Computed values

r²SCAN+SOC gives Au1 Cd1 Ni2 in P4/mmm, No. 123 (uniaxial strain ε = +1% along [100]) a volume of 14.2 Å³/atom.

PBEsol gives Mg2CdPd3Zn2 in Immm a volume of 15.3 Å³/atom.

SOGGA predicts that Ca1 Cu1 Si2 in P6$_3$/mmc, No. 194 has a volume of 17.7 Å³/atom.

r²SCAN predicts that Nb1 S4 Sc1 in P2/c, No. 13 has a volume of 21.3 Å³/atom.

SevenNet-0 (machine-learned potential) predicts that FeRh2In in R-3m (-1% biaxial strain in the (0001) plane) (remark: not the ground state) has a volume of 15.2 Å³/atom.

PBEsol gives Mg2 S1 Se4 Zn3 in R3m, No. 160 ((10-10) biaxial strain, ε = -0.8%) a volume of 22.9 Å³/atom.

r²SCAN+D3(BJ) gives F2 O1 Se1 in P1, No. 1 (pressurized to 3 GPa) a volume of 14.0 Å³/atom. In the lab, F2 O1 Se1 (Pca21) at ambient pressure shows a volume of 16.44 Å³/atom (diffraction).

HSE12s gives Ba1 Co1 Fe1 P2 in I-4m2, No. 119 a volume of 17.2 Å³/atom.